1. tetragonal W$_{4}$N$_{3}$ in I4/mmm: PBE cell volume per atom 11.3 Å^3/atom
2. monoclinic AlTaO$_{4}$ in C2/m, -1% strain applied along the [010] axis: PBE cell volume per atom 12.0 Å^3/atom [measured: unstrained AlTaO4 (C2/m): volume 11.73 Å³/atom (diffraction)]
3. rhombohedral In$_{2}$Ga$_{3}$N$_{3}$As$_{2}$ in R3m: rev-vdW-DF2 cell volume per atom 17.1 Å^3/atom
4. tetragonal LiBeP in P4/nmm, (001) plane strained biaxially by +0.5%: PBEsol cell volume per atom 13.0 Å^3/atom [measured: unstrained LiBeP (P4/nmm): volume 13.15 Å³/atom (diffraction)]
5. HfZrTi2NbN5 in Imm2: PBEsol cell volume per atom 10.5 Å^3/atom
6. monoclinic HfVO$_{4}$ in Pc, (001) plane strained biaxially by +2%: PBEsol cell volume per atom 10.6 Å^3/atom
7. tetragonal BiCuSeO in P4/nmm, (110) plane strained biaxially by -3%: PBEsol cell volume per atom 16.3 Å^3/atom
8. orthorhombic NbMo$_{3}$S$_{8}$ in Pmm2, +1.5% strain applied along the [001] axis: PBE+D3(BJ) cell volume per atom 17.7 Å^3/atom